We ran r²SCAN on Fe2Ge2Lu [I4/mmm] and found that its density is 8.89 g/cm³, its energy above competing phases is -21 meV/atom, its cohesive energy is 4.70 eV/atom and its states at Fermi level is 0.32 per eV per atom.
We ran HSE06 on AgAlH4 [I-4] and found that its calculated least direct gap is 5.21 eV.
When CaSnSiO5 [C2/c] is calculated with r2SCAN+rVV10, the density is 4.57 g/cm³, the energy above competing phases is -7 meV/atom and the cohesive energy is 5.91 eV/atom. Experiment gives CaSnSiO5 (C2/c) a density of 4.3 g/cm³ (malayaite).
When C2O2Tl [Fmmm] is calculated with r²SCAN, the electronic permittivity is 3.82.
We ran r²SCAN on Hf2InTc [P4/mmm] and found that its phonon-limited resistivity at 300 K is 27 μΩ cm.
We ran an optimally tuned hybrid (PBE-based) on Ge2H3NaO [P-3m1] and found that its tuned share of exact exchange at short range is 46.6 % and its spread of the Wannier function that it's tuned on is 0.93 Å².
When IrLaSi2 [Cmcm] is calculated with GGA-PBEsol, the logarithmic mean energy of the phonons that couple is 16.2 meV, the London penetration depth without defects is 54 nm, the coherence length without defects is 250 nm, the spread of the superconducting gap over the Fermi surface is 29 % and the product of λ and the phonons' mean square energy is 288 meV².
When ordered TiNI0.5Br0.5 [Pmm2] is calculated with r2SCAN+D4, the volume is 20 Å³/atom.
We ran r²SCAN on La4RuPb2 [I-42d] and found that its calculated band gap is 0.0 eV.
When AlF3 [I4132] is calculated with r2SCAN+rVV10, the net moment is 0.0 μB/atom.
We ran r²SCAN on FeSbTe [P21/c] (ISPIN = 1) and found that its calculated band gap is 0.5 eV.
We ran HSE06 on trirutile-type MgO6Ta2 and found that its calculated least direct gap is 4.50 eV, its calculated band gap with spin-orbit coupling is 4.46 eV, its density is 7.81 g/cm³ and its energy above competing phases is -37 meV/atom. Experimentally, it has an optical gap of 4.28 eV (at an unstated temperature, from the absorption edge in transmission, on a single crystal).
We ran a learned potential, at 300 K with vibrations, on a structure that the potential relaxed and DFT didn't on CuP2PdTb [I-4m2] and found that its volume at 300 K with vibrations by a learned potential is 15.89 Å³ per atom.
When Hg3Rb2Se4 [P-1] is calculated with r2SCAN+rVV10, the calculated least direct gap is 1.43 eV.
When CaIn7Sn [Cmmm] is calculated with r²SCAN, the net moment is 0.0 μB/atom.
We ran r2SCAN+rVV10 on BaMg4Cd4 [I4/mmm] and found that its width of the hyperbolic range of photon energy is 0.00 eV, its chroma C* is 4, its lightness L* is 89, its redness a* is 1, its yellowness b* is 3 and its least plasma energy over polarisations is 4.22 eV.